{"formula": "beta-indium(II) selenide", "case": "pressurized to 2 GPa", "xc": "LDA (VWN)", "theoretical band gap [eV]": 0.26, "measured": "InSe (P63/mmc) at ambient pressure: band gap 1.27 eV (300 K, optical absorption)"}
{"formula": "cubic BiHgBaNa", "sg": "F-43m", "case": "(111) in-plane biaxial strain of +1%", "xc": "HSE06", "theoretical band gap [eV]": 1.05}
{"formula": "tetragonal La5BaS8", "sg": "I-4", "xc": "SevenNet-0 (machine-learned potential)", "elastic constant C44 [GPa]": 16.23, "νH": 0.363, "polycrystalline longitudinal elastic wave velocity vl [km s⁻¹]": 4.191, "speed of sound (shear waves, polycrystal) [km s⁻¹]": 1.945, "Debye temperature from elastic constants [K]": 223.4}
{"formula": "MoPdNi2Ge2", "sg": "P4mm", "xc": "r²SCAN", "formation energy from the elements [eV per atom]": -0.23}
{"formula": "rhombohedral GaCr2N", "sg": "R3m", "case": "without spin polarization", "xc": "r²SCAN", "average volume per atom [Å³/atom]": 10.9}
{"formula": "baddeleyite (zirconium oxide)", "case": "shear strain of +3% between the [010] and [100] directions", "xc": "PET-MAD-S 1.6 (machine-learned potential)", "E_strained − E_unstrained [meV per atom]": 4.049, "shearing stress [GPa]": 3.665}
{"formula": "orthorhombic Re3TaTi", "sg": "Fmm2", "case": "pressurized to 5 GPa", "xc": "r²SCAN", "largest Ta–ligand distance in the first coordination shell [angstrom]": 2.732, "ΔV/V [%]": -1.644}
{"formula": "trigonal CuYP2Se6", "sg": "P-31c", "xc": "HLE16", "theoretical band gap [eV]": 1.50}
{"formula": "NbWS2Se2", "sg": "P-3m1", "xc": "HSE03", "theoretical band gap [eV]": 0.00}
{"formula": "trigonal zinc(II) sulfide (ZnS)", "sg": "P3m1", "xc": "r2SCAN+D3(BJ)-ATM", "average volume per atom [Å³/atom]": 19.4, "measured": "ZnS (P63mc): volume 19.81 Å³/atom (diffraction)"}
{"formula": "Ca2CrSbO6", "sg": "C2/m", "case": "spins parallel", "xc": "optB86b-vdW+U", "magnetization M [μ_B/atom]": 0.30, "measured": "Ca2CrSbO6 (P21/c): saturation moment per atom 0.235 μB (polycrystal, 2 K, magnetization)"}
{"formula": "cubic cobalt metal (Co)", "sg": "Pm-3n", "xc": "PBEsol+DMFT", "maximum long-time d-shell magnetic moment in the paramagnetic phase [μB]": 0.948, "maximum short-time (τ = 0) d-shell moment [μB]": 1.657, "QP mass enhancement": 2.532}
{"formula": "C11b niobium disilicide", "xc": "vdW-DF-cx", "average volume per atom [Å³/atom]": 14.7, "measured": "NbSi2 (P6222): volume 14.60 Å³/atom (diffraction)"}
{"formula": "orthorhombic Ta2NaKO6", "sg": "Amm2", "case": "(100) in-plane biaxial strain of +3%", "xc": "PBEsol", "remark": "without LO-TO splitting", "highest Γ-point phonon frequency [cm^-1]": 887}
{"formula": "WNbTe4", "case": "atomically thin sheet, +2% in-plane uniaxial strain perpendicular to the shortest lattice vector, other dimensions fixed", "xc": "WC", "theoretical band gap [eV]": 0.00}
{"formula": "triclinic RbCsSb2O5", "sg": "P1", "xc": "PBEsol", "average volume per atom [Å³/atom]": 20.4}
{"formula": "orthorhombic Zn3Pt5", "sg": "Cmmm", "case": "uniaxial strain ε = -2% along [001]", "xc": "TM", "D(E) averaged from about 0.2 eV below to about 0.2 eV above EF [states/eV per atom]": 0.557}
{"formula": "Li2AlGaTe4", "sg": "Pc", "xc": "HSE06", "theoretical band gap [eV]": 2.61}
{"formula": "cubic Pt7Lu", "sg": "Fm-3m", "xc": "r²SCAN", "theoretical band gap [eV]": 0.00}
{"formula": "MnPdP", "sg": "P-62m", "case": "spins 120° order", "xc": "HSE06", "magnetization M [μ_B/atom]": 0.00}
{"formula": "Au3AgBi2In2", "sg": "Cm", "xc": "HSE06", "D(E) averaged from about 0.4 eV below to about 0.4 eV above EF [states/eV per atom]": 0.321}
{"formula": "Sb2B3N3P2", "sg": "R3m", "xc": "MS0", "D(E) averaged from about 0.2 eV below to about 0.2 eV above EF [states/eV per atom]": 0.201}
{"formula": "Mn5Fe2Ni7", "sg": "P4/mmm", "case": "+2.4% biaxial strain in the (001) plane", "xc": "PBEsol", "strain along the (001) plane normal [%]": -2.414}
{"formula": "rhombohedral RbCsBr2Cl4", "sg": "R-3m", "xc": "LDA", "hole effective mass (harmonic mean over directions) [mₑ]": 1.386}